First-principles data

At the r²SCAN level, NaYCu2P2 in P-3m1 shows a net spin moment of 0.00 Bohr magnetons per atom. According to r2SCAN+rVV10, Ti3AlN in Pm-3m has a net spin moment of 0.00 Bohr magnetons per atom. According to r²SCAN, CsPbBiS<sub>3</sub> in P3m1 has a calculated minimum direct energy gap of 1.30 eV and a calculated SOC-corrected band gap of 0.81 eV. According to r²SCAN, NaMoO<sub>2</sub>(AsO<sub>4</sub>) in Pca2<sub>1</sub> has a d<sub>h</sub> of 0.1 pC/N, a lowest eigenvalue of the piezoelectric strain tensor d<sub>3jk</sub> (field along polar axis 3) of -0.4 pC/N, a maximum shear-mode piezoelectric charge coefficient of 0.8 pC/N and a maximum thickness-shear mode (TSM) coupling k² of 0.0 %. According to r2SCAN+rVV10, TlSr<sub>2</sub>BiS<sub>4</sub> in P2<sub>1</sub>/m has a formation energy from the elements of -1.47 eV per atom. When KIO3 (P1) is measured, the volume is 17.76 Å³/atom (diffraction). At the r2SCAN+rVV10 level, potassium iodate (KIO<sub>3</sub>) in Cc shows an average volume per atom of 17.1 Å³/atom. According to r2SCAN+rVV10, Ac<sub>3</sub>GeBr<sub>3</sub> in Pm-3m has a net spin moment of 0.00 Bohr magnetons per atom. According to HSE, Na<sub>4</sub>Mg<sub>4</sub>Bi<sub>3</sub>Sb in Pmc2<sub>1</sub> has a calculated minimum direct energy gap of 0.90 eV. According to r2SCAN+rVV10, LiSnSe<sub>2</sub> in I4<sub>1</sub>/amd has a density of 5.36 g/cm3, a formation energy ΔE<sub>cp</sub> relative to the most competing phases of 17 meV atom⁻¹, a cohesive energy E<sub>c</sub> of 3.44 eV per atom and a D(E<sub>F</sub>) of 0.22 per eV per atom. At the r2SCAN+rVV10 level, CuBeF4 in Pnma shows a density of 3.77 g/cm3, a formation energy ΔE<sub>cp</sub> relative to the most competing phases of 42 meV atom⁻¹ and a cohesive energy E<sub>c</sub> of 4.57 eV per atom. At the r2SCAN+rVV10 level, YTe<sub>5</sub> in P4/nmm shows an average volume per atom of 31.9 Å³/atom. According to r2SCAN+rVV10, RbCl3 in Pnma has a static relative permittivity of 6.9. At the HSE level, CuScTe<sub>2</sub> in P3m1 shows a calculated band gap of 1.00 eV. At the r2SCAN+rVV10 level, Hg4TaCl6 in Pm shows an average volume per atom of 26.3 Å³/atom. According to GGA-PBEsol, hafnium monohydride (HfH) in R-3m has a formation energy from the elements of -0.39 eV per atom. At the r²SCAN level, MgV3N4 in R-3m shows a net spin moment of 0.13 Bohr magnetons per atom.